DFT results

formula & space group & case & functional & average volume per atom [Å³ per atom] & experimental value \\
\hline
bcc W & - & - & r2SCAN & 15.7 & volume 15.85 Å³/atom (diffraction) \\
orthorhombic BaSrHfPbO6 & Pmm2 & - & SevenNet-0 (machine-learned potential) & 15.3 & - \\
orthorhombic Pb3ZrTi2O9 & Cmmm & - & MACE-MPA-0+D3(BJ) (machine-learned potential) & 13.2 & - \\
YSc5N6 & P-3m1 & +2.4% biaxial strain in the (0001) plane & PET-OMAD-S (machine-learned potential) & 12.1 & - \\
tetragonal CdO & P4/nmm & - & PBE+D3(BJ) & 13.8 & CdO (Fm-3m): volume 12.95 Å³/atom (diffraction) \\
cubic LiCrRu2 & Fm-3m & - & PBE & 12.4 & - \\
trigonal ordered Hf0.5Zr1.5NbN3 & P3m1 & - & MACE-MPA-0 (machine-learned potential) & 11.7 & - \\
SnCdO2 & P21/m & - & MACE-MPA-0+D3(BJ) (machine-learned potential) & 16.8 & - \\
Ga2NP & P-4m2 & - & optB88-vdW & 15.9 & - \\
rhombohedral ZrSSe & R3m & - & PET-OMat-S (machine-learned potential) & 25.3 & - \\
tetragonal ordered Ba0.5Sr0.5TiO3 & P4/mmm & - & MACE-MPA-0 (machine-learned potential) & 12.7 & - \\
trigonal HfTiWN3 & P3m1 & - & PBE & 10.5 & - \\
orthorhombic ordered Zr0.5Hf0.5Si0.5Ge0.5 & Pmm2 & - & PET-OMAD-S (machine-learned potential) & 17.9 & - \\
YCr6Ge6 & P6/mmm & +1% uniaxial strain along [0001] & PET-OMAD-S (machine-learned potential) & 14.0 & - \\
monoclinic GeSi2O6 & C2 & - & PET-OMAD-S (machine-learned potential) & 13.1 & - \\
trigonal GdMn2Sb2 & P-3m1 & - & MACE-MPA-0 (machine-learned potential) & 24.5 & - \\